Calculated properties

chalcopyrite MgSiP<sub>2</sub>, -1.5% [110] uniaxial strain | LAK | hole mass (harmonic mean over directions) 0.413 m_e
sodium indium bismuth iodide Na2InBiI6 in #146, ε_biax = +1% in the (0001) plane, all other strains zero | mBEEF | mean electron effective mass 0.87 electron masses
C2H6O6 in P21/c, at 1.5 GPa | optPBE-vdW (remark: doubtful) | hole mass (harmonic mean over directions) 1.680 m_e
Cu4ZnCdSn2S8 in C2, -1% biaxial strain in the (001) plane | DFT (PBEsol) | volume 19.9 Å³ per atom
BaScGa2O6 in R-3 | MACE-MPA-0 (machine-learned potential) | elastic constant C44 12.94 GPa | Poisson's ratio (Hill average) 0.359 | longitudinal speed of sound in a polycrystal 5.559 km/s | transverse speed of sound in a polycrystal 2.608 km/s | elastic Debye temperature 348.1 K
CrRh5 in P4/mmm | PET-OMat-S (machine-learned potential) (remark: without LO-TO splitting) | highest zone-center phonon frequency 260 cm⁻¹
monoclinic Ni<sub>3</sub>Pb<sub>4</sub> in C2/m, #12, in the unit cell of Ni<sub>3</sub>Sn<sub>4</sub> | r2SCAN meta-GGA | mean distance to the nearest neighbour 2.571 Å | mean distance from the Pb site to its first shell of neighbours 2.677 Å
Fe10CoPd in C2/m, -1% uniaxial strain along [010] | r2SCAN meta-GGA | longest distance from Fe to its first shell of neighbours 2.946 Å | mean transverse strain 0.389 %
orthorhombic Ba<sub>3</sub>Ge<sub>4</sub> in Cmmm, #65 | r2SCAN meta-GGA | volume 31.6 Å³ per atom [experiment: volume = 31.12 Å³/atom (diffraction)]
hexagonal Fe<sub>3</sub>Pb in P6<sub>3</sub>/mmc, #194 | SevenNet-0 (machine-learned potential) | formation energy 0.27 eV per atom
CsRbO8BrCl in R3m | HSE06 hybrid DFT | calculated smallest direct gap 5.858 eV | median energy of the optical transitions 14.15 eV
rhombohedral ZnZrF<sub>6</sub> in R-3m, #166, in the unit cell of CdZrF<sub>6</sub> | DFT (PBEsol) | shear modulus (Hill average) 15.38 GPa | Young's modulus (Hill average) 40.63 GPa | Poisson's ratio (Hill average) 0.320 | longitudinal speed of sound in a polycrystal 4.391 km/s | transverse speed of sound in a polycrystal 2.257 km/s
monoclinic Sc<sub>2</sub>In<sub>2</sub>P<sub>3</sub>F<sub>3</sub> in C2, #5, under uniaxial strain of +3% in the [010] direction, other dimensions fixed | HSE06 hybrid DFT | mean distance to the nearest neighbour 2.275 Å | shortest distance from P to its first shell of neighbours 2.461 Å | longest distance from P to its first shell of neighbours 2.753 Å
hexagonal V<sub>2</sub>Fe<sub>3</sub>Co in P6<sub>3</sub>/mmc, #194 | MACE-MPA-0 (machine-learned potential) | elastic constant C44 46.82 GPa | Poisson's ratio (Hill average) 0.302 | longitudinal speed of sound in a polycrystal 5.380 km/s | transverse speed of sound in a polycrystal 2.863 km/s | elastic Debye temperature 416.5 K
triclinic SrMoW<sub>5</sub>S<sub>8</sub> in P1, #1, at 10 GPa | r2SCAN meta-GGA | calculated band gap 0.00 eV
monoclinic Cs<sub>2</sub>Ag<sub>3</sub>I<sub>2</sub>Br<sub>3</sub> in C2/m, #12 | r2SCAN meta-GGA | calculated band gap 2.72 eV
orthorhombic ScHfPt<sub>4</sub>Si<sub>2</sub> in Amm2, #38 | DFT (PBEsol) | bulk modulus 209 GPa
bixbyite In2O3 in Ia-3, +1.5% biaxial strain in the (111) plane | r2SCAN meta-GGA | volume 13.4 Å³ per atom [experiment: unstrained In2O3 (Ia-3): volume = 12.94 Å³/atom (diffraction)]
monoclinic Ga<sub>3</sub>Al<sub>5</sub>PAs<sub>7</sub> in Pm, #6, in the unit cell of In<sub>3</sub>Al<sub>5</sub>PAs<sub>7</sub> | PBE0-1/3 | onset of strong absorption (10 per μm) 3.663 eV | reflectance at 589 nm 24.01 % | refractive index at 589 nm 2.922 | extinction coefficient at 589 nm 0.000 | refractive index at 193 nm 2.585 | extinction coefficient at 193 nm 3.333
tetragonal TaCoCu<sub>2</sub>Al<sub>4</sub> in P4/mmm, #123 | DFT-LDA | formation energy -0.20 eV per atom
rhombohedral ScRh<sub>2</sub>Ga<sub>4</sub> in R-3m, #166 | r2SCAN meta-GGA | elastic constant C33 222.8 GPa | elastic constant C44 30.75 GPa | Poisson's ratio (Hill average) 0.364 | longitudinal speed of sound in a polycrystal 4.901 km/s | transverse speed of sound in a polycrystal 2.269 km/s | elastic Debye temperature 302.6 K
C8H20AuF6N4P in C2/m, at 3 GPa | r²SCAN+D3(BJ) (remark: doubtful) | mean electron effective mass 1.60 electron masses
monoclinic Pt<sub>2</sub>AgNiSi<sub>4</sub> in Pm, #6 | LAK (remark: doubtful: it includes the strain energy of another functional's geometry) | formation energy -0.18 eV per atom
Y4Hf3Zr3O18 in Cm | GW (G0W0@r²SCAN) | calculated band gap 4.48 eV
fcc Ni, (110) plane strained biaxially by +0.5% | r2SCAN meta-GGA | calculated band gap 0.00 eV [experiment: unstrained Ni (Fm-3m): band gap = 0 eV (a metal, no gap)]
CaMg6Lu in P-6m2 | PBEsol+U | volume 24.8 Å³ per atom
hexagonal Cr<sub>2</sub>Ga<sub>2</sub>S<sub>5</sub> in P6<sub>3</sub>/mmc, #194 | r²SCAN+rVV10 | volume 19.4 Å³ per atom
tetragonal Sc<sub>3</sub>Li<sub>4</sub> in I4/mmm, #139 | BLYP (remark: doubtful: it includes the strain energy of another functional's geometry) | formation energy 0.11 eV per atom
monoclinic Na<sub>4</sub>GaBr<sub>5</sub> in C2/m, #12 | PET-OMat-S (machine-learned potential) (remark: without LO-TO splitting) | highest zone-center phonon frequency 160 cm⁻¹
Pt4In3Sn in I4/mmm | rev-vdW-DF2 | density of states within about 0.2 eV of the Fermi level 0.384 states/eV per atom
tetragonal Y<sub>2</sub>Sc<sub>3</sub>Ga<sub>2</sub>N<sub>7</sub> in I4mm, #107 | MS0 (remark: doubtful: it includes the strain energy of another functional's geometry) | formation energy -1.31 eV per atom
rhombohedral Ag<sub>8</sub>In<sub>3</sub>Bi in R3m, #160 | HSE06 hybrid DFT | calculated band gap 0.00 eV